First-principles data

CaMgIn [P4/nmm, #129], at a pressure of 2 GPa / DFT-PBEsol (remark: doubtful) / DOS within ~0.2 eV of EF 0.393 states/eV per atom
Ti3Ir [Cmcm, #63] / DFT (LDA) / DOS within ~0.2 eV of EF 1.009 states/eV per atom
CaSn2Bi [P4/mmm, #123] / PBEsol+D3(BJ) / DOS within ~0.2 eV of EF 0.544 states/eV per atom
Mg2TeF2 [I4/mmm, #139] / DFT-HSE06 / DOS within ~0.2 eV of EF 0.086 states/eV per atom
InGa2BSb4 [Pm], +1% biaxial strain in the (001) plane / AM05 (remark: doubtful: the average over energy may be far from the value at the Fermi level itself, and can even change the other way) / DOS within ~0.2 eV of EF 0.061 states/eV per atom
Cr6PdPtN2 [Fm-3m, #225], shear strain of +4.5% between the [001] and [110] directions / DFT-PBEsol (remark: doubtful: two programs disagree under PBEsol) / DOS within ~0.2 eV of EF 1.039 states/eV per atom / max. atomic spin moment ms 1.274 Bohr magnetons / energy difference ΔE with respect to the unstrained lattice -8.639 meV per atom
AlB2-type CrB2 [P6/mmm], +1.5% biaxial strain in the (11-20) plane / r2SCAN+SOC / DOS within ~0.2 eV of EF 0.383 states/eV per atom / max. atomic spin moment ms 2.235 Bohr magnetons / max. abs. orbital moment on a single atom 0.011 Bohr magnetons [expt.: unstrained CrB2 (hexagonal C32 (AlB2-type), P6/mmm): ordered moment = 0.5 μB (single crystal, for Cr, neutron scattering)]
infinite-layer SrCuO2 [P4/mmm, #123], shear strain of +2.25% between the [110] and [001] directions / AM05 / DOS within ~0.2 eV of EF 0.179 states/eV per atom / average Fermi velocity 6.725 10⁵ m/s / energy difference ΔE with respect to the unstrained lattice 1.080 meV per atom / σ_shear 1.171 GPa
NbPdAl [P63/mmc], on the lattice of NbPdGa / LDA+SOC / DOS within ~0.2 eV of EF 0.692 states/eV per atom
gray arsenic [R-3m, #166], uniaxial strain ∥ [11-20]: -1% / LDA (VWN) / DOS within ~0.2 eV of EF 0.104 states/eV per atom
VZrCN [R-3m, #166] / DFT-PBEsol / DOS within ~0.2 eV of EF 0.474 states/eV per atom / isotropic shear modulus μ (Hill approximation) 153.5 GPa / Hill-averaged Young's modulus 389.3 GPa / C11 497.1 GPa / C12 154.1 GPa / C13 187.7 GPa
PdCu [C2/m, #12] / DFT-HSE06 / DOS within ~0.2 eV of EF 0.227 states/eV per atom / average Fermi velocity 8.763 10⁵ m/s